Computed values

As measured, PbBr2 (Pnma) has an optical gap of 3.93 eV (8 K, two-photon excitation spectroscopy).
Task: estimate the DD-RSH-CAM with spin-orbit coupling result for orthorhombic lead dibromide (geometry optimized at the r²SCAN+rVV10 level).
Answer: theoretical least direct gap 4.14 eV

Q: What does r²SCAN+D4 give for 1T-NiTe2 [P-3m1]?
A: The spin moment of Ni is 0.00 μB.

When MnRh2Ge (Fm-3m) is measured, a = 6.04 Å (L2_1 Heusler, X-ray powder diffraction).
Task: estimate the HSE06+D3 result for Heusler MnRh₂Ge.
Answer: lattice constant a 5.965 Å

Q: What does MS2 give for delafossite LaCuO2 [R-3m]?
A: The theoretical least direct gap is 2.63 eV.